First-principles data

We ran DFT-LDA on Te in Pm3̄m, no. 221 (strained +3.38% in shear between [100] and [001]) and found that its average nearest-neighbour interatomic distance is 3.131 angstrom, its smallest first-neighbour distance of tellurium is 3.131 angstrom and its largest Te–ligand distance in the first coordination shell is 3.131 angstrom. When SnGe in P6₃/mmc, no. 194 (at 4.5 gigapascals) is calculated with PBEsol+SOC, the theoretical band-gap energy is 0.0 eV. When MgTiO3 in P4mm is calculated with r2SCAN+D3(BJ) (remark: doubtful), the conduction-band effective mass is 1.02 m0. When Cd6SeSTe4 in C222 is calculated with DFT (PBE), the hole eff. mass (directional harmonic avg.) is 0.137 m0. When WMo₃Se₂Te₆ in P3m1, no. 156 (+3% [11̄00] uniaxial strain, lateral dimensions fixed) is calculated with rev-vdW-DF2, the theoretical lowest direct band-gap energy E_dir is 0.593 eV. When GaAlSb₂ in R3m, no. 160 is calculated with DFT-LDA, the cell volume per atom is 28 Å³/atom. We ran SevenNet-0 (machine-learned potential) on Cs4MgAs2Cl12 in R-3m and found that its cell volume per atom is 32 Å³/atom. We ran PET-OMat-S (machine-learned potential) on TaNbP2 in P-6 and found that its E_f is -0.4 eV atom⁻¹. When Y₃Sc₂Ga₃N₈ in Cm, no. 8 is calculated with DFT (PBEsol), the conduction-band effective mass is 0.61 m0. When unstrained CoSi2 (Fm-3m) is measured, the volume is 12.87 Å³/atom (diffraction). We ran GFN1-xTB (tight binding) on CaF2-type CoSi₂ (-0.75% equibiaxial strain in (111)) and found that its cell volume per atom is 14 Å³/atom. When WVS₄ in P6̄m2, no. 187 (strained +1.5% in shear between [0001] and [112̄0]) is calculated with PBE+D3(BJ), the average nearest-neighbour interatomic distance is 2.375 angstrom, the smallest first-neighbour distance of vanadium is 2.345 angstrom and the largest V–ligand distance in the first coordination shell is 2.349 angstrom. When Al4Cl7 in R-3m (at 4 GPa) is calculated with PBE0, the theoretical lowest direct band-gap energy E_dir is 4.084 eV. We ran DFT (PBE) on Al₄PAs₂Sb in Pmm2, no. 25 (+1.6% [100] uniaxial strain) and found that its cell volume per atom is 24 Å³/atom. We ran PET-MAD-S 1.6 (machine-learned potential) on ThCu₂Si₂ in P4/nmm, no. 129 and found that its E_f is -0.5 eV atom⁻¹. When ZrSiC₂ in P3m1, no. 156 (ordered P3m1 structure with 38% unlike-atom pairs) is calculated with DFT (PBE), the cell volume per atom is 13 Å³/atom. When CuInPI in I2₁2₁2₁, no. 24 (-1.5% equibiaxial strain in (100)) is calculated with DFT (PBEsol), the largest I–ligand distance in the first coordination shell is 2.982 angstrom and the out-of-plane strain normal to (100) is 1.929 %. When GaAl₂Sb₃ in I4̄m2, no. 119 is calculated with DFT (PBEsol), the cell volume per atom is 29 Å³/atom. When BaFe₂P₂ in I4/mmm, no. 139 (under biaxial strain of -3% in the (100) plane, other dimensions fixed) is calculated with DFT (PBEsol), the DOS within ~0.2 eV of E_F is 0.493 states/eV per atom, the energy relative to the unstrained structure is 24.02 meV/atom and the average in-plane stress (tensile positive) is -7.721 GPa. We ran HSE06 hybrid DFT on In₅ScN₆ in P31m, no. 157 and found that its theoretical band-gap energy is 1.6 eV. When RuCoAs in P4/nmm, no. 129 is calculated with DFT-LDA, the cell volume per atom is 13 Å³/atom. When Sr₂LaNbO₆ in P4/mmm, no. 123 is calculated with r2SCAN+rVV10, the theoretical band-gap energy is 0.0 eV. We ran PET-OMAD-S (machine-learned potential) on In₃GaAl₂As₆ in P3m1, no. 156 and found that its elastic constant C44 is 25.14 GPa, its Poisson's ratio from the Hill-averaged bulk and shear moduli is 0.290, its Vickers hardness (empirical model) is 4.354 GPa, its polycrystalline longitudinal sound velocity is 4.428 km/s, its transverse wave speed c_T in a polycrystalline solid is 2.406 km/s and its Debye temperature from elastic constants is 271.5 K. We ran PBE+D3(BJ) on Re₃S₄Cl in P1̄, no. 2 (remark: doubtful) and found that its conduction-band effective mass is 1.21 m0. We ran DFT (PBEsol) on Na₂GaAlO₄ in C2/m, no. 12 and found that its compression modulus is 134 GPa. We ran revPBE on B2 IrAl in Pm-3m and found that its average band velocity magnitude at E_F is 4.601 10⁵ m/s. When Al3BiAsSb in P3m1 is calculated with PET-OMat-S (machine-learned potential), the lowest zone-center optical phonon frequency (negative if imaginary) is 38.73 cm^-1. We ran DFT (PBEsol) on an atomically thin sheet of Re₂Te₃S and found that its DOS within ~0.2 eV of E_F is 0.232 states/eV per atom. When B1 ZrN (at 2 gigapascals) is calculated with DFT (PBE), the DOS within ~0.2 eV of E_F is 0.325 states/eV per atom and the average band velocity magnitude at E_F is 10.36 10⁵ m/s. When Pt₄S₃Se₅ in P3m1, no. 156 (ordered P3m1 structure with 38% unlike-atom pairs) is calculated with optB88-vdW, the DOS within ~0.4 eV of E_F is 0.216 states/eV per atom. When InAs (+1.5% [111] uniaxial strain) is calculated with PET-OMat-S+D3(BJ) (machine-learned potential), the lowest zone-center optical phonon frequency (negative if imaginary) is 205.1 cm^-1. When SrMnF₄ in I4/mcm, no. 140 is calculated with DFT (PBE), the conduction-band effective mass is 1.13 m0. When FeTeS in P21/c (+1% uniaxial strain along [010]) is calculated with PET-OMAD-S (machine-learned potential), the energy relative to the unstrained structure is 1.016 meV/atom and the axial stress under uniaxial loading (tensile positive) is 1.905 GPa.